Simulation summary

AgCuAl (P3m1) by optB88-vdW => electronic DOS in a window of about ±0.2 eV centered on the Fermi energy 0.299 states/eV per atom, Fermi-surface average of vF 9.699 10⁵ m/s
gallium(II) selenide, 2D slab by HSE06+D3(BJ) => calculated E_gap 2.68 eV
CuAu-ordered Ga2AsSb (P-4m2), on the lattice of Ga2PSb by DFT-r2SCAN => calculated E_gap 0.48 eV; vs observed: unstrained GaAs0.5Sb0.5 (alloy, F-43m): band gap = 0.81 eV
barium bismuth tantalum oxide (Ba2BiTaO6) (Pmm2), +3% biaxial strain in the (100) plane by vdW-DF2 => V/N 19.9 Å³/atom
Pb2SeTe (R-3m), on the lattice of Sn2SeTe by DFT-HSE06 => calculated E_gap 0.63 eV; vs observed: unstrained PbSe0.5Te0.5 (alloy, Fm-3m): band gap = 0.3 eV (300 K, optical gap)
GeSi3O8 (C2/m) by rigid-ion Morse (force field) => V/N 8.6 Å³/atom
SiGeN2F2 (Cmmm) by HSE06@PBE => calculated E_gap 2.76 eV
intermetallic CoAg (P4mm) by SCAN => net spin moment 0.93 μ_B/atom
Pb3Si4Ge7 (Cm) by PET-OMat-S (machine-learned potential) => lowest ω_opt(Γ) (< 0 if imaginary) 23.79 1/cm
MnCuInAl (P4mm) by DFT-PBE => V/N 15.3 Å³/atom
CaF2-type nickel disilicide, +1.2% biaxial strain in the (001) plane by DFT (LDA) => V/N 12.9 Å³/atom; vs observed: unstrained NiSi2 (Fm-3m): volume = 13.17 Å³/atom (diffraction)
tantalum tungsten molybdenum phosphide (Ta2WMoP4) (Pm) by PET-OMat-S (machine-learned potential) => V/N 15.5 Å³/atom
rhombohedral lanthanum orthoferrite by DFT-PBE => maximum spin magnetic moment on a single atom 3.904 Bohr magnetons; vs observed: LaFeO3 (Pnma): ordered moment = 4.4 μB (for Fe, 110 K, neutron powder diffraction)
SrTi2SnO6 (P4/mmm) by DFT-PBEsol => V/N 11.8 Å³/atom
Mo3Se4Te2 (P-3m1) by rev-vdW-DF2 => mass per unit volume 7.192 g/cm³, average nearest-neighbour interatomic distance 2.618 Å, a 3.378 Å, unit cell dimension c 20.07 Å, ⟨dNN⟩ (Mo site, 6-fold coordination) 2.618 Å
anatase titania, -3% biaxial strain in the (100) plane, other dimensions held by GFN1-xTB (tight binding) => lowest ω_opt(Γ) (< 0 if imaginary) 13.66 1/cm
titanium yttrium scandium oxide (TiYSc2O6) (R32) by DFT-PBE => V/N 12.5 Å³/atom
cobalt nickel silicide (CoNiSi4) (R-3m), +1.5% uniaxial strain along [0001] by GFN1-xTB (tight binding) => V/N 14.3 Å³/atom
Ta2AsP (P-6m2), P-6m2 order with 62% unlike pairs by PET-OMAD-S (machine-learned potential) => total energy with respect to the P-6m2 configuration with 25% unlike-atom pairs 16.73 meV/atom
PdAuSn8 (C222), +3% biaxial strain in the (100) plane by DFT-PBEsol (remark: doubtful) => electronic DOS in a window of about ±0.2 eV centered on the Fermi energy 0.426 states/eV per atom
rubidium vanadium oxide (RbV2O5) (Pmmn) by DFT-PBEsol => formation energy from the elements -2.41 eV per atom
Pd3NiGeSi3 (Pm) by PW91 => formation energy from the elements -0.43 eV per atom
strontium lead bromide (SrPbBr4) (P4/nmm) by HSE06@PBE => calculated minimum direct band gap 3.855 eV
strontium tin ruthenium oxide (Sr2SnRuO6) (P4/mmm) by DFT (LDA) => net spin moment 0.00 μ_B/atom
Y3Sc2In3N8 (Pm), -1.5% uniaxial strain along [010] by DFT-PBE => calculated E_gap 1.27 eV
NaTl-type LiIn by DFT-PBEsol => lowest ω_opt(Γ) (< 0 if imaginary) 131.8 1/cm
SiGe (C2/c), at 1.5 GPa by DFT-PBE => hole conductivity effective mass (directional harmonic mean) 0.146 m_0
barium niobium manganese antimonide (BaNbMnSb2) (I-4m2) by DFT-PBEsol => formation energy from the elements -0.35 eV per atom
intermetallic Ru2PtNi (P3m1) by DFT-PBEsol => V/N 13.2 Å³/atom
zinc-blende InP (F-43m) by DFT-PBEsol => calculated minimum direct band gap 0.557 eV; vs observed: band gap = 1.34 eV (zincblende, 300 K, direct)
In4P2AsSb (P-4m2), +1.5% biaxial strain in the (001) plane, other dimensions held by DFT-PBEsol => strain energy Es 4.710 meV/atom, mean in-plane stress (negative in compression) 1.740 GPa
Cd4Se3S (P-43m), +1% biaxial strain in the (001) plane by HSE06@PBE => calculated E_gap 1.33 eV